{"compound": "Ca8ZnSnO10", "space_group": "R-3m", "method": "GGA-PBE", "density ρ [g/cm³]": 3.948, "average distance from each atom to its closest neighbor [Å]": 2.392, "unit cell dimension a [Å]": 3.406, "cell length c [Å]": 83.50, "mean distance d_avg of the 6 nearest atoms from the Sn site [Å]": 2.573}
{"compound": "LiAgPtSn", "space_group": "F-43m", "method": "MACE-MPA-0 (machine-learned potential)", "cell volume per atom [Å3/atom]": 17.2}
{"compound": "TiPt2NiSi4", "space_group": "Pm", "method": "GGA-PBE", "shortest bond length from Ni to its first coordination sphere [Å]": 2.363, "longest Ni–X distance (X = first-shell neighbor) [Å]": 2.912}
{"compound": "In2GaAl3N6", "space_group": "P31m", "system": "P31m order with 33% unlike pairs", "method": "PET-MAD-S 1.6+D3(BJ) (machine-learned potential)", "cell volume per atom [Å3/atom]": 12.1}
{"compound": "sulvanite-type copper tantalum selenide", "system": "+1.6% uniaxial strain along [111]", "method": "r2SCAN meta-GGA", "remark": "without LO-TO splitting", "ω_max(Γ) [cm^-1]": 279}
{"compound": "Lu4ScGaAl2O12", "space_group": "R3", "system": "+2.4% uniaxial strain along [1-100]", "method": "SevenNet-0 (machine-learned potential)", "cell volume per atom [Å3/atom]": 11.8}
{"compound": "MgHg5S6", "space_group": "Cm", "method": "r2SCAN meta-GGA", "formation energy per atom [eV/atom]": -0.46}
{"compound": "BaSrZr2O6", "space_group": "P4/mmm", "system": "+3% biaxial strain in the (001) plane", "method": "r2SCAN meta-GGA", "cell volume per atom [Å3/atom]": 15.3}
{"compound": "3R-molybdenum disulphide", "system": "at 2 GPa", "method": "vdW-DF-C09", "computed energy gap [eV]": 0.61}
{"compound": "antifluorite magnesium stannide", "space_group": "Fm-3m", "method": "GGA-PBEsol", "cell volume per atom [Å3/atom]": 25.4, "observed": "volume = 25.80 Å³/atom (diffraction)"}
{"compound": "Ti3SiO8", "space_group": "P2/m", "system": "-2.4% biaxial strain in the (001) plane", "method": "rigid-ion Morse (force field)", "strain-induced change in total energy [meV atom⁻¹]": 16.49, "average in-plane stress (tensile positive) [GPa]": -11.37}
{"compound": "high quartz (silica)", "method": "GGA-PBE", "remark": "doubtful", "mh* (harmonic average over directions) [m_e]": 2.841}
{"compound": "InGaAl2P4", "space_group": "Pm", "method": "PET-MAD-S 1.6 (machine-learned potential)", "cell volume per atom [Å3/atom]": 21.7}
{"compound": "La3GdPt4Bi4", "space_group": "P-43m", "system": "+1.5% uniaxial strain along [001]", "method": "GGA-PBE", "cell volume per atom [Å3/atom]": 27.9}
{"compound": "cubic barium chloride", "space_group": "Fm-3m", "method": "GGA-PBE", "incompressibility [GPa]": 29, "observed": "BaCl2 (Pnma): bulk modulus = 47.2 GPa"}
{"compound": "Li8MnO6", "space_group": "R-3", "system": "at 2.5 GPa", "method": "LAK", "net magnetization [μ_B/atom]": 0.20}